MgTi in R-3m | LDA | volume 18 Å³/atom
O2PbSn in P4mm, [110] axis strained uniaxially by +1% | LDA (remark: doubtful) | hole mass (harmonic mean over directions) 2.360 m_e
CeDyFe2Si2 in P4mm | PET-OMat-S (machine-learned potential) | lowest optical phonon at the zone centre (negative if imaginary) 96.51 cm⁻¹
FeI2 in P-3m1, +2% uniaxial strain along [11-20] | LDA | magnetic moment 0.0 μB/atom
alpha-gallium orthophosphate | PBE0@PBE | calculated band gap 7.6 eV [experiment: band gap 7.1 eV]
Co4Ni3Si4V in Pm | r²SCAN (remark: doubtful: it includes the strain energy of another functional's geometry) | formation energy -0.4 eV/atom
Hf2KO6Y in Amm2, P = 15 GPa | GGA-PBE | hole mass (harmonic mean over directions) 1.391 m_e
dicopper oxide in Pn-3m | PBE0 | calculated band gap 2.6 eV [experiment: band gap 2.0 eV (0 K)]
rock-salt ScN in Fm-3m | HSE | calculated band gap 0.9 eV [experiment: band gap 0.9 eV]
BrCsI2Pb in P4/mmm, P = 2 GPa | LDA | volume 41 Å³/atom [experiment: BrCsI2Pb (P21/m) at ambient pressure: volume 48.16 Å³/atom (295 K, diffraction)]
Co2Fe5Pd3 in P4/mmm | MACE-MPA-0 (machine-learned potential) | bulk modulus 163 GPa
ZnTe in F-43m, +3% uniaxial strain along [110] | r²SCAN | volume 29 Å³/atom [experiment: unstrained ZnTe (F-43m): volume 28.22 Å³/atom (diffraction)]